With DFT-PBEsol, we obtain for In3PAs2 (space group P3m1) (remark: doubtful) an elastic modulus C$_{44}$ of 23.94 GPa, a ν$_{VRH}$ of 0.307, a hardness (Vickers, empirical estimate) of 3.948 GPa, a longitudinal acoustic velocity (polycrystalline average) of 4.196 km s⁻¹, a transverse acoustic velocity v$_{T}$ in polycrystalline form of 2.215 km s⁻¹ and a Θ$_{D}$ (elastic) of 244.9 K.
With MACE-MPA-0 (machine-learned potential), we obtain for Ca2FeO2Cl2 (space group I4/mmm) an elastic modulus C$_{44}$ of 20.92 GPa, a ν$_{VRH}$ of 0.338, a longitudinal acoustic velocity (polycrystalline average) of 5.851 km s⁻¹, a transverse acoustic velocity v$_{T}$ in polycrystalline form of 2.893 km s⁻¹ and a Θ$_{D}$ (elastic) of 377.1 K.
With PET-OMat-S+D3(BJ) (machine-learned potential), we obtain for LiMg$_{6}$InO$_{8}$ (space group P4/mmm) an elastic modulus C$_{44}$ of 114.2 GPa, a ν$_{VRH}$ of 0.226, a longitudinal acoustic velocity (polycrystalline average) of 8.357 km s⁻¹, a transverse acoustic velocity v$_{T}$ in polycrystalline form of 4.975 km s⁻¹ and a Θ$_{D}$ (elastic) of 766.4 K.
With MACE-MPA-0 (machine-learned potential), we obtain for Si3C2Ge (space group P3m1) an elastic modulus C$_{44}$ of 10.37 GPa.
Calculations on SiGe (space group P-3m1) with PET-MAD-S 1.6 (machine-learned potential) yield an elastic modulus C$_{44}$ of 41.04 GPa.
With DFT-PBEsol, we obtain for alpha-Mg$_{3}$Sb$_{2}$ (constrained to the Mg$_{3}$Bi$_{2}$ lattice) an elastic modulus C$_{44}$ of 9.73 GPa, a ν$_{VRH}$ of 0.339, a longitudinal acoustic velocity (polycrystalline average) of 3.596 km s⁻¹, a transverse acoustic velocity v$_{T}$ in polycrystalline form of 1.775 km s⁻¹ and a Θ$_{D}$ (elastic) of 196.5 K. In the lab, unstrained Mg3Sb2 (P-3m1) shows a longitudinal speed of sound of 3.79 km/s, a transverse speed of sound of 1.984 km/s (polycrystal, resonant ultrasound spectroscopy) and a Debye temperature of 241 K (single crystal, calorimetric, T^3 term of low-temperature heat capacity).
Calculations on the yttrium lutetium aluminum oxide YLuAl₂O₆ (space group P3̄m1) with MACE-MPA-0 (machine-learned potential) yield an elastic modulus C$_{44}$ of 138.6 GPa, a ν$_{VRH}$ of 0.288, a longitudinal acoustic velocity (polycrystalline average) of 6.973 km s⁻¹, a transverse acoustic velocity v$_{T}$ in polycrystalline form of 3.803 km s⁻¹ and a Θ$_{D}$ (elastic) of 555.9 K.
Calculations on Ba$_{2}$HfTe$_{4}$ (space group I4/mmm) with MACE-MPA-0 (machine-learned potential) yield an elastic modulus C$_{44}$ of 13.28 GPa, a ν$_{VRH}$ of 0.306, a longitudinal acoustic velocity (polycrystalline average) of 3.259 km s⁻¹, a transverse acoustic velocity v$_{T}$ in polycrystalline form of 1.722 km s⁻¹ and a Θ$_{D}$ (elastic) of 169.6 K.
With PET-MAD-S 1.6 (machine-learned potential), we obtain for GaSr2VO6 (space group P4/mmm) an elastic modulus C$_{44}$ of 116.0 GPa, a ν$_{VRH}$ of 0.239, a longitudinal acoustic velocity (polycrystalline average) of 7.469 km s⁻¹, a transverse acoustic velocity v$_{T}$ in polycrystalline form of 4.376 km s⁻¹ and a Θ$_{D}$ (elastic) of 640.1 K.
Calculations on wurtzite HgTe (constrained to the CdTe lattice) with PET-MAD-S 1.6+D3(BJ) (machine-learned potential) yield an elastic modulus C$_{44}$ of 10.17 GPa, a ν$_{VRH}$ of 0.367, a longitudinal acoustic velocity (polycrystalline average) of 2.799 km s⁻¹, a transverse acoustic velocity v$_{T}$ in polycrystalline form of 1.282 km s⁻¹ and a Θ$_{D}$ (elastic) of 132.0 K. When unstrained HgTe (F-43m) is measured, the Poisson's ratio is 0.344 (isotropic average of measured elastic constants), the longitudinal speed of sound is 2.76 km/s (298 K) and the Debye temperature is 141 K (from elastic constants, from ultrasonic elastic constants).
With GFN1-xTB (tight binding), we obtain for Sn$_{2}$Si$_{3}$Ge$_{5}$ (space group I-4m2) an elastic modulus C$_{44}$ of 32.97 GPa, a ν$_{VRH}$ of 0.319, a hardness (Vickers, empirical estimate) of 4.481 GPa, a longitudinal acoustic velocity (polycrystalline average) of 4.939 km s⁻¹, a transverse acoustic velocity v$_{T}$ in polycrystalline form of 2.545 km s⁻¹ and a Θ$_{D}$ (elastic) of 290.9 K.
Calculations on LaMn$_{2}$Ag$_{3}$ (space group P6/mmm) with MACE-MPA-0 (machine-learned potential) yield an elastic modulus C$_{44}$ of 40.61 GPa, a ν$_{VRH}$ of 0.285, a longitudinal acoustic velocity (polycrystalline average) of 3.914 km s⁻¹, a transverse acoustic velocity v$_{T}$ in polycrystalline form of 2.145 km s⁻¹ and a Θ$_{D}$ (elastic) of 259.1 K.
With DFT-PBE, we obtain for Eu$_{3}$STe$_{2}$ (space group P-3m1) an elastic modulus C$_{44}$ of 37.52 GPa, a maximum site-projected spin moment of 6.817 μ_B, a ν$_{VRH}$ of 0.215, a longitudinal acoustic velocity (polycrystalline average) of 3.365 km s⁻¹, a transverse acoustic velocity v$_{T}$ in polycrystalline form of 2.027 km s⁻¹ and a Θ$_{D}$ (elastic) of 211.7 K.
Calculations on Sn₃SSeTe (space group P3m1) with DFT (LDA) (remark: doubtful) yield an elastic modulus C$_{44}$ of 55.88 GPa, a ν$_{VRH}$ of 0.262, a longitudinal acoustic velocity (polycrystalline average) of 4.120 km s⁻¹, a transverse acoustic velocity v$_{T}$ in polycrystalline form of 2.341 km s⁻¹ and a Θ$_{D}$ (elastic) of 259.2 K.
Calculations on Re$_{2}$FeB$_{2}$ (space group P4/mbm) with SevenNet-0 (machine-learned potential) (remark: doubtful: it relaxed to a cell whose proportions differ from the given one's by over 8%) yield an elastic modulus C$_{44}$ of 52.88 GPa, a ν$_{VRH}$ of 0.423, a longitudinal acoustic velocity (polycrystalline average) of 6.665 km s⁻¹, a transverse acoustic velocity v$_{T}$ in polycrystalline form of 2.429 km s⁻¹ and a Θ$_{D}$ (elastic) of 381.1 K.
Calculations on La$_{2}$AsO$_{2}$ (space group I4/mmm) with MACE-MPA-0 (machine-learned potential) yield an elastic modulus C$_{44}$ of 28.69 GPa, a ν$_{VRH}$ of 0.332, a longitudinal acoustic velocity (polycrystalline average) of 4.824 km s⁻¹, a transverse acoustic velocity v$_{T}$ in polycrystalline form of 2.419 km s⁻¹ and a Θ$_{D}$ (elastic) of 294.7 K.
With DFT-PBE, we obtain for cubic perovskite BaRuO$_{3}$ (space group Pm-3m) an elastic modulus C$_{44}$ of 83.36 GPa, a maximum site-projected spin moment of 1.159 μ_B, a ν$_{VRH}$ of 0.267, a longitudinal acoustic velocity (polycrystalline average) of 5.982 km s⁻¹, a transverse acoustic velocity v$_{T}$ in polycrystalline form of 3.375 km s⁻¹ and a Θ$_{D}$ (elastic) of 472.6 K.
Calculations on Zr$_{5}$C$_{2}$N$_{3}$ (space group R-3m) with PET-OMAD-S (machine-learned potential) yield an elastic modulus C$_{44}$ of 172.1 GPa, a ν$_{VRH}$ of 0.237, a longitudinal acoustic velocity (polycrystalline average) of 7.726 km s⁻¹, a transverse acoustic velocity v$_{T}$ in polycrystalline form of 4.535 km s⁻¹ and a Θ$_{D}$ (elastic) of 650.9 K.
Calculations on NaAgSe (space group P4/nmm) with DFT (LDA) (remark: doubtful) yield an elastic modulus C$_{44}$ of 17.28 GPa, a ν$_{VRH}$ of 0.321, a longitudinal acoustic velocity (polycrystalline average) of 3.545 km s⁻¹, a transverse acoustic velocity v$_{T}$ in polycrystalline form of 1.821 km s⁻¹ and a Θ$_{D}$ (elastic) of 223.0 K.
With PET-OMat-S (machine-learned potential), we obtain for Cr$_{5}$FeSe$_{3}$Te$_{3}$ (space group P3m1) an elastic modulus C$_{44}$ of 21.50 GPa, a ν$_{VRH}$ of 0.340, a longitudinal acoustic velocity (polycrystalline average) of 3.686 km s⁻¹, a transverse acoustic velocity v$_{T}$ in polycrystalline form of 1.815 km s⁻¹ and a Θ$_{D}$ (elastic) of 220.6 K.
With DFT-PBEsol, we obtain for NaCuHfN$_{2}$ (space group P-4m2) an elastic modulus C$_{44}$ of 17.38 GPa, a ν$_{VRH}$ of 0.277, a longitudinal acoustic velocity (polycrystalline average) of 4.456 km s⁻¹, a transverse acoustic velocity v$_{T}$ in polycrystalline form of 2.475 km s⁻¹ and a Θ$_{D}$ (elastic) of 331.5 K.
With PET-MAD-S 1.6 (machine-learned potential), we obtain for InAuSb$_{2}$ (space group P3m1) an elastic modulus C$_{44}$ of 6.10 GPa, a ν$_{VRH}$ of 0.437, a longitudinal acoustic velocity (polycrystalline average) of 2.868 km s⁻¹, a transverse acoustic velocity v$_{T}$ in polycrystalline form of 0.961 km s⁻¹ and a Θ$_{D}$ (elastic) of 102.7 K.
Calculations on Hg$_{3}$ZnSSe$_{3}$ (space group R3m) (constrained to the Cd$_{3}$ZnSSe$_{3}$ lattice) with DFT-PBE (remark: doubtful) yield an elastic modulus C$_{44}$ of 12.25 GPa, a ν$_{VRH}$ of 0.370, a longitudinal acoustic velocity (polycrystalline average) of 3.192 km s⁻¹, a transverse acoustic velocity v$_{T}$ in polycrystalline form of 1.451 km s⁻¹ and a Θ$_{D}$ (elastic) of 162.1 K.
With MACE-MPA-0 (machine-learned potential), we obtain for In$_{4}$AlSb$_{5}$ (space group R3m) an elastic modulus C$_{44}$ of 15.25 GPa.